Computed values

DFT-PBEsol run on Ba1 Na2 S2 in P-3m1 finished: calculated band gap = 2.95 eV
DFT-PBE run on hcp Co in P63/mmc, -1.5% biaxial strain in the (0001) plane finished: calculated band gap = 0.00 eV [measured: unstrained Co (P63/mmc): band gap 0 eV (a metal, no gap)]
WC run on Cd1 Mg1 S4 Zn2 in Amm2, (010)-plane biaxial strain: +3.6% finished: mean electron mass = 0.16 electron masses
DFT-r2SCAN run on Ba3Al2TiO8 in Cm, +1% biaxial strain in the (001) plane, other dimensions held finished: calculated band gap = 2.87 eV
revPBE run on ScGaN2 in P3m1, -1% biaxial strain in the (11-20) plane finished: calculated smallest direct gap = 2.194 eV
DFT-PBEsol run on cubic perovskite KTaO3 (remark: doubtful) finished: static permittivity = 265.2 [measured: static permittivity 242 (cubic perovskite, 298 K)]
DFT-PBE run on gamma-AgI finished: density = 5.365 g/cm³, mean distance to the nearest neighbour = 2.868 Å, lattice constant a = 6.624 Å, mean distance from the I site to its 4 nearest neighbours = 2.868 Å [measured: density 5.67 g/cm³ (miersite, calculated from X-ray cell), a = 6.473 Å (sphalerite, 298 K)]
DFT-PBE run on MnFe4Ni5 in P2/m finished: calculated band gap = 0.00 eV
PET-OMat-S (machine-learned potential) run on Ni1 Pd1 Si4 Ti2 in Pm (remark: without LO-TO splitting) finished: top optical phonon = 451 cm⁻¹
DFT-PBE run on Ge1 Si2 Sn1 in Cm, (001)-plane biaxial strain: +0.5% finished: volume = 25.4 Å³ per atom
DFT-PBEsol run on La1 Lu1 O3 in P3m1, (0001)-plane biaxial strain: -1% finished: energy relative to the unstrained cell = 2.648 meV/atom, mean in-plane stress, positive in tension = -2.820 GPa
PET-OMat-S (machine-learned potential) run on Au1 Ni3 Pt1 Zn3 in P-4m2 finished: bulk modulus = 156 GPa
PBEsol0 run on Al1 Bi3 O6 in R3 finished: calculated smallest direct gap = 4.058 eV
DFT-PBE run on MoSiC2 in R3m finished: energy of formation = 0.25 eV per atom
DFT-PBE run on Nb1 O4 V1 in I-4m2 finished: volume = 12.4 Å³ per atom
DFT-PBE run on Ga1 Mo4 Te8 in F-43m, (001)-plane biaxial strain: +1% (remark: doubtful: the average over energy may be far from the value at the Fermi level itself, and can even change the other way) finished: density of states within about 0.4 eV of the Fermi level = 0.391 states/eV per atom, spin polarisation near the Fermi level = -24.69 %
r2SCAN+D3(BJ)-ATM run on S3 Se1 Zn4 in P3m1 finished: energy of formation = -0.97 eV per atom
DFT-PBEsol run on 24R-SiC, +3% biaxial strain in (0001), no Poisson relaxation finished: mean distance to the nearest neighbour = 1.903 Å, shortest distance from C to its first shell of neighbours = 1.901 Å, longest distance from C to its first shell of neighbours = 1.934 Å
TPSS run on Ge2 O1 Te1 Zr2 in P4mm, under an applied pressure of 5 GPa (remark: doubtful: the average over energy may be far from the value at the Fermi level itself, and can even change the other way) finished: density of states within about 0.2 eV of the Fermi level = 0.163 states/eV per atom
DFT-PBEsol run on Ba1 O3 Te1 in P21/m finished: volume = 18.1 Å³ per atom [measured: volume 18.76 Å³/atom (diffraction)]
DFT-r2SCAN run on Au8S in F-43m, at 6 GPa finished: volume = 18.8 Å³ per atom
DFT-PBEsol run on Al1 B3 N2 P2 in R3m, under an applied pressure of 9 GPa finished: volume = 9.5 Å³ per atom
DFT-PBEsol run on C3 Si1 in P3m1, +2.4% shear, axes [0001] and [1-100] finished: mean distance to the nearest neighbour = 1.641 Å, shortest distance from Si to its first shell of neighbours = 1.779 Å, longest distance from Si to its first shell of neighbours = 1.903 Å
SevenNet-0 (machine-learned potential) run on Ba1 Cd1 Mg1 O6 Te1 in F-43m finished: lowest optical phonon at the zone centre (negative if imaginary) = -210.1 cm⁻¹